DFT-PBEsol predicts that orthorhombic As4GaIn3 (Pmm2, orthorhombic) (-1% equibiaxial strain in (001)) has a cell volume per atom of 26.5 Å³/atom.

Measurements on CuO (C2/c) find a volume of 10.13 Å³/atom (diffraction). DFT-PBE gives tetragonal copper monoxide (CuO) (P42/mmc, tetragonal) a cell volume per atom of 11.2 Å³/atom.